{"compound": "Ba2N (dibarium nitride)", "space_group": "R-3m", "method": "DFT-LDA", "DOS near EF (about ±0.2 eV) [states/eV per atom]": 0.664, "average Fermi velocity [10⁵ m/s]": 3.023}
{"compound": "Sc2Ge2Se5", "space_group": "P-3m1", "method": "HSE06 hybrid DFT", "calculated band gap [eV]": 1.19}
{"compound": "gallium aluminum nitride GaAlN2", "space_group": "P3m1", "method": "DFT (PBE)", "lattice parameter a [Å]": 3.172, "c [Å]": 15.42, "calculated density [g/cc]": 4.624, "mean nearest-neighbour (NN) spacing [Å]": 1.924}
{"compound": "indium gallium aluminum arsenide InGaAlAs3", "space_group": "P3m1", "method": "DFT (PBE)", "heat of formation [eV per atom]": -0.34}
{"compound": "GeVN2", "space_group": "R-3m", "method": "PET-OMat-S (machine-learned potential)", "remark": "without LO-TO splitting", "highest Γ-point phonon frequency [cm-1]": 456}
{"compound": "CsCl-type caesium auride", "system": "uniaxial [001] strain of +2.4%", "method": "DFT-LDA", "volume per atom [Å3/atom]": 33.6, "measured": "unstrained CsAu (Pm-3m): volume 38.60 Å³/atom (293 K, diffraction)"}
{"compound": "lead gallium niobium oxide Pb2GaNbO6", "space_group": "P4/mmm", "system": "cell parameters taken from Pb2InNbO6", "method": "HSE06@PBE", "calculated band gap [eV]": 3.17}
{"compound": "PdPtSi2", "space_group": "P21/m", "method": "DFT (PBEsol)", "minimum first-shell distance around Pt [Å]": 2.430, "longest Pt–X distance (X = first-shell neighbor) [Å]": 2.916}